We ran r2SCAN on Cu<sub>2</sub>BeSiTe<sub>4</sub> (I-4) and found that its volume is 25 Å³ per atom.
When SrMg<sub>2</sub>Ga<sub>2</sub>N<sub>4</sub> (Cm) is calculated with r2SCAN, the volume is 13 Å³ per atom.
When Sr2HfO4 (Pbam) is calculated with HSE06, the volume is 15 Å³ per atom.
When NbRhP (Pnma) is calculated with r2SCAN, the volume is 14 Å³ per atom.
We ran r2SCAN on NbPt<sub>2</sub>Zn (I4/mmm) and found that its volume is 15 Å³ per atom.
When TaNb<sub>2</sub>O<sub>7</sub>F (Cmm2) (non-spin-polarized) is calculated with HSE06, the volume is 12 Å³ per atom.
We ran r2SCAN+rVV10 on Ag<sub>6</sub>CdBr<sub>8</sub> (Fm-3m) and found that its volume is 25 Å³ per atom.
When chalcopyrite AgAlTe<sub>2</sub> is calculated with HSE06+D3, the volume is 29 Å³ per atom. In the lab, it shows a volume of 29.31 Å³/atom (diffraction).
We ran r2SCAN on Cu<sub>3</sub>In<sub>3</sub>O<sub>8</sub> (C2/m) and found that its volume is 12 Å³ per atom.
When LiZr<sub>36</sub> (P-3m1) (non-spin-polarized) is calculated with r2SCAN, the volume is 23 Å³ per atom.
When MgFe(CO<sub>3</sub>)<sub>2</sub> (R-3) is calculated with r2SCAN+rVV10, the volume is 9 Å³ per atom.
When LiYGe (P-62m) is calculated with r2SCAN, the volume is 20 Å³ per atom.
We ran r2SCAN+rVV10 on Sr<sub>2</sub>CaWO<sub>6</sub> (I4/m) and found that its volume is 14 Å³ per atom. As measured, Sr2CaWO6 (P21/c) has a volume of 13.84 Å³/atom (293 K, diffraction).
We ran r2SCAN+rVV10 on YHfN<sub>2</sub> (R-3m) and found that its volume is 13 Å³ per atom.
We ran r2SCAN on Sc<sub>3</sub>Ni<sub>2</sub> (P4/mbm) and found that its volume is 18 Å³ per atom.
When CuMnInSe3 (Cm) is calculated with r2SCAN+rVV10, the volume is 24 Å³ per atom.
We ran r2SCAN+U on AlVO<sub>4</sub> (C2/m) and found that its volume is 11 Å³ per atom.
When Y<sub>3</sub>RuGe<sub>3</sub> (C2/m) is calculated with r2SCAN, the volume is 21 Å³ per atom.
When trigonal ErRh3Zn2 (No. 164) is calculated with r2SCAN, the volume is 15 Å³ per atom.
We ran r2SCAN+rVV10 on NaCaSc<sub>3</sub>Te<sub>6</sub> (C2) and found that its volume is 30 Å³ per atom.
When GeSb<sub>4</sub>Se<sub>8</sub> (F-43m) is calculated with r2SCAN+rVV10, the volume is 29 Å³ per atom.
We ran r2SCAN on Y<sub>4</sub>NiRh<sub>3</sub> (Pmmm) and found that its volume is 20 Å³ per atom.
We ran r2SCAN on Fe<sub>2</sub>CoAl (Immm) and found that its volume is 12 Å³ per atom.
When HfMnSi<sub>2</sub> (Pbam) is calculated with r2SCAN, the volume is 14 Å³ per atom.